PET-OMat-S (machine-learned potential) predicts that lithium manganese iron oxide (Li2MnFeO4) (space group I-4m2, #119) (uniaxially strained by +2% along [110]) has an average volume per atom of 9.3 Å³ per atom.

DFT (PBEsol) predicts that BaSc2Zr intermetallic (space group P-6m2, #187) has a near-Fermi-level density of states (DOS, window half-width ≈ 0.2 eV) of 1.453 states/eV per atom.

vdW-DF-cx gives AgAlPCl (space group R3m, #160) (remark: without LO-TO splitting) a top zone-centre optical mode of 398 1/cm.

PET-OMat-S (machine-learned potential) gives LiBiGe2P4 (space group I-4, #82) a lowest zone-centre optic mode frequency (negative when imaginary) of 56.48 1/cm.

r2SCAN meta-GGA gives Ru2Ir2Co intermetallic (space group R3m, #160) (uniaxially strained by +4.5% along [0001]) a near-Fermi-level density of states (DOS, window half-width ≈ 0.2 eV) of 0.975 states/eV per atom, a spin polarization around the Fermi energy of -12.70 % and a largest on-site spin moment of 2.007 μ_B.

DFT-LDA predicts that cubic fluorite stannic oxide has an average volume per atom of 10.7 Å³ per atom. In the lab, SnO2 (P42/mnm) shows a volume of 11.92 Å³/atom (diffraction).

PBE0@PBE gives MgCdSSe (space group P3m1, #156) (uniaxially strained by +1.2% along [11-20]) a calculated electronic band gap of 3.33 eV.

r2SCAN meta-GGA gives B1 aluminum nitride ((111) plane strained biaxially by +1.6%) a unit cell dimension a of 4.074 angstrom, a calculated density of 4.027 g/cm^3, an average nearest-neighbour interatomic distance of 2.037 angstrom, a smallest first-neighbour distance of aluminum of 2.037 angstrom, a longest center-to-vertex distance in the Al coordination polyhedron of 2.037 angstrom and an εzz (z normal to the (111) plane) of -0.220 %. Experimentally, unstrained AlN (hexagonal, P63mc) has a density of 3.26 g/cm³ (theoretical). Experimentally, unstrained AlN (rock-salt (B1), Fm-3m) has a = 4.045 Å (X-ray powder diffraction).

DFT-LDA predicts that magnesium zinc selenide (MgZn2Se3) (space group P3m1, #156) has a harmonic average of the effective mass of holes over crystal directions of 0.304 mₑ.

r2SCAN meta-GGA predicts that ordered W0.5Mo0.5N (space group Cc, #9) has a near-Fermi-level density of states (DOS, window half-width ≈ 0.4 eV) of 0.314 states/eV per atom.

DFT (PBEsol) gives LuIn3 intermetallic (space group Pm-3m, #221) an average volume per atom of 23.2 Å³ per atom. As measured, it has a volume of 23.59 Å³/atom (diffraction).

DFT (PBE) gives Ga2NP (space group P3m1, #156) an E_f of -0.18 eV/atom.

DFT-LDA gives sodium manganese arsenide (NaMnAs) (space group P4/nmm, #129) ((110) plane strained biaxially by -1.2%) a calculated smallest direct gap of 0.416 eV.

PBE+D3 predicts that a free-standing 2D crystal of AsP has an ionisation energy of 4.50 eV.

DFT (PBEsol) gives LiInO2 (space group P4/mmm) (started as P4mm) an E_f of -1.44 eV/atom.

MACE-MPA-0 (machine-learned potential) gives CoAg2Al3 intermetallic (space group P3m1, #156) a bulk modulus B0 of 102 GPa.